Compound  Space group  System  Method  Remark  Result  experiment
Li2InGaSe4  I-4  at 3 GPa  optB88-vdW  -  theoretical band gap 1.84 eV  -
Bi2O2Se  I4/mmm  at 2.5 GPa  PET-OMAD-S (machine-learned potential)  -  volume 17.7 Å³ per atom  Bi2O2Se (I4/mmm) at ambient pressure: volume = 18.49 Å³/atom (diffraction)
InGaAlP3  P3m1  +1.5% biaxial strain in the (0001) plane  DFT-r2SCAN  -  theoretical smallest direct gap 1.397 eV  -
CrMoPt8 intermetallic  P4/m, no. 83  -  BEEF-vdW  doubtful: the cell isn't fully relaxed  magnetic moment 0.20 μB per atom  -
Ta2W2Mo  I4mm  -  DFT-PBEsol  -  density of states within about 0.2 eV of the Fermi level 0.498 states/eV per atom; shear modulus (Hill average) 110.4 GPa; Young's modulus (Hill average) 291.3 GPa; elastic constant C11 450.9 GPa; elastic constant C12 174.2 GPa; elastic constant C13 182.7 GPa  -
Au2Ag2Al intermetallic  I4/mmm, no. 139  -  DFT-r2SCAN  -  density 12.57 g/cm³; mean distance to the nearest neighbour 2.754 Å; lattice constant a 3.056 Å; lattice constant c 18.02 Å; mean distance from the Au site to its 13 nearest neighbours 2.910 Å  -
ilmenite-type MgGeO3  R-3  -2% uniaxial strain along [0001]  DFT-PBEsol  without LO-TO splitting  highest zone-center phonon 698 cm⁻¹  unstrained MgGeO3 (R-3): highest zone-centre phonon = 722 cm⁻¹ (powder, Raman and infrared spectroscopy)
B2 ZrRu  -  -  DFT-PBEsol  -  highest zone-centre vibration of the computed cell 217.0 cm⁻¹; Poisson's ratio (Hill average) 0.312; longitudinal speed of sound in a polycrystal 5.758 km/s; transverse speed of sound in a polycrystal 3.011 km/s; elastic Debye temperature 390.9 K  -
potassium sodium tin oxide (K2Na2SnO4)  C2/m, no. 12  -  SCAN  doubtful  hole mass (harmonic mean over directions) 1.607 m_e  -
Ti3Rh intermetallic  Fm-3m, no. 225  -  DFT-HSE06  not the ground state  density of states within about 0.2 eV of the Fermi level 0.312 states/eV per atom; spin polarisation near the Fermi level -43.61 %; shear modulus (Hill average) 76.80 GPa; Young's modulus (Hill average) 197.9 GPa; elastic constant C11 288.4 GPa; elastic constant C12 90.01 GPa  -
Rb4H4TeSSe2  Cm, no. 8  -  optPBE-vdW  -  volume 30.4 Å³ per atom  -
La2Y2PSbBi2  P2/m  -1.2% biaxial strain in the (100) plane  DFT-PBEsol  without LO-TO splitting  highest zone-center phonon 233 cm⁻¹  -
TiCuAl6  P4/mmm  -  DFT-r2SCAN  -  lattice constant a 3.901 Å; lattice constant c 7.959 Å; density 3.746 g/cm³; mean distance to the nearest neighbour 2.753 Å  -
calcium nickel ruthenium silicide (CaNiRuSi2)  I-4m2, no. 119  in the CaPdRuSi2 lattice  DFT-r2SCAN  without LO-TO splitting  highest zone-center phonon 370 cm⁻¹  -
Hf3ZrZn2In2 intermetallic  I4mm, no. 107  -  DFT (LDA)  -  density of states within about 0.4 eV of the Fermi level 0.811 states/eV per atom  -
NbPt intermetallic  Amm2, no. 38  -  PET-MAD-S 1.6 (machine-learned potential)  without LO-TO splitting  highest zone-center phonon 215 cm⁻¹  -